Simulation summary

PBEsol predicts that B2 IrAl (Pm-3m) (-1.5% biaxial strain in the (001) plane, other dimensions held) (remark: doubtful) has an average electron speed at the Fermi level of 3.800 10⁵ m/s.
AM05 predicts that hexagonal close-packed rhenium (+2.4% biaxial strain in the (0001) plane) (remark: doubtful) has an average electron speed at the Fermi level of 4.511 10⁵ m/s.
PBEsol gives TiNbMoAl (F4̄3m) an average electron speed at the Fermi level of 2.220 10⁵ m/s, a Voigt–Reuss–Hill shear modulus of 50.22 GPa, an E_VRH of 137.6 GPa, a C11 of 218.1 GPa, a C12 of 155.2 GPa and a C44 of 68.75 GPa.
PBEsol predicts that RuAl (P4/mmm) (on the lattice of RuIr) (remark: doubtful) has an average electron speed at the Fermi level of 4.561 10⁵ m/s.
PBE+D3 gives hcp magnesium (+1% biaxial strain in the (0001) plane) (remark: doubtful) an average electron speed at the Fermi level of 9.183 10⁵ m/s.
LDA predicts that ε-titanium hydride (remark: doubtful) has an average electron speed at the Fermi level of 2.454 10⁵ m/s.
PBEsol predicts that cubic ReO3 (Pm-3m) (-3% biaxial strain in the (111) plane) has an average electron speed at the Fermi level of 8.952 10⁵ m/s, a polarization-averaged intraband plasma energy of 5.943 eV, an intraband plasma energy for polarisation parallel to the basal plane of 5.851 eV, a c-axis Drude plasma frequency of 6.125 eV, a bulk resistivity × MFP, directional mean of 12.66 10⁻¹⁶ Ω m² and a bulk resistivity × MFP, basal plane of 12.91 10⁻¹⁶ Ω m². In the lab, ReO3 (Pm-3m) shows a plasma energy of 5.5 eV (by Drude analysis of optical data, on a bulk sample).
PBE predicts that LaPb₃ (Pm3̄m) (at 4 GPa) (remark: doubtful) has an average electron speed at the Fermi level of 5.280 10⁵ m/s.
r2SCAN predicts that NaPb₃ (Pm3̄m) (remark: doubtful) has an average electron speed at the Fermi level of 6.359 10⁵ m/s.
rSCAN predicts that AgSbTe2 (R-3m) has an average electron speed at the Fermi level of 6.131 10⁵ m/s.
r2SCAN predicts that hafnium dibromide (Fm3̄m) (remark: doubtful) has an average electron speed at the Fermi level of 1.995 10⁵ m/s.
rev-vdW-DF2 predicts that TaVSi (P3m1) (remark: doubtful) has an average electron speed at the Fermi level of 3.341 10⁵ m/s.